First-principles data

With r2SCAN meta-GGA, we obtain for Ca2RhPt3Sb4 (P-4m2) a mean atomic volume of 22.4 Å³ per atom.
Calculations on RbLuMgSe3 (Cmcm) with r2SCAN+rVV10 yield a mean atomic volume of 28.4 Å³ per atom.
With r2SCAN meta-GGA, we obtain for Mg2Zr4CN (P-3m1) a mean atomic volume of 18.7 Å³ per atom.
With r2SCAN meta-GGA, we obtain for La2MnNi9 (Cmmm) a mean atomic volume of 14.3 Å³ per atom.
With r2SCAN+rVV10, we obtain for K3Cu3Nb2S8 (C2/c) a mean atomic volume of 24.3 Å³ per atom.
With r2SCAN meta-GGA, we obtain for Ra2BiTaO6 (C2/m) a mean atomic volume of 16.3 Å³ per atom.
Experiment gives Re (P63/mmc) a volume of 14.71 Å³/atom (diffraction). With r2SCAN meta-GGA, we obtain for hcp rhenium a mean atomic volume of 14.7 Å³ per atom.
With r2SCAN+U, we obtain for Ag2NiPO4 (Pmn2_1) a mean atomic volume of 13.1 Å³ per atom.
With r2SCAN+rVV10, we obtain for C12H24CaCl2N6O7 (C2) a mean atomic volume of 9.5 Å³ per atom.
Calculations on La6CoRuSn2 (I4/mmm) with r2SCAN meta-GGA yield a mean atomic volume of 30.7 Å³ per atom.
With r2SCAN+U+rVV10, we obtain for TlNiFe2Cl8 (Cm) a mean atomic volume of 25.3 Å³ per atom.
Calculations on V3CP (Pnma) with r2SCAN meta-GGA yield a mean atomic volume of 11.1 Å³ per atom.
As measured, BaMnSnS4 (Fdd2) has a volume of 26.95 Å³/atom (diffraction). With r2SCAN+rVV10, we obtain for BaMnSnS4 (Fdd2) a mean atomic volume of 27.0 Å³ per atom.
Calculations on Rh2IrO6 (Pnnm) with r2SCAN meta-GGA yield a mean atomic volume of 10.8 Å³ per atom.
Experiment gives C8H4Br2O2 (C2/c) a volume of 13.29 Å³/atom (200 K, diffraction). Calculations on C8H4Br2O2 (C2/c) with r2SCAN+rVV10 yield a mean atomic volume of 12.7 Å³ per atom.
With r2SCAN meta-GGA, we obtain for Ti12TaSn3 (Pmmm) a mean atomic volume of 18.0 Å³ per atom.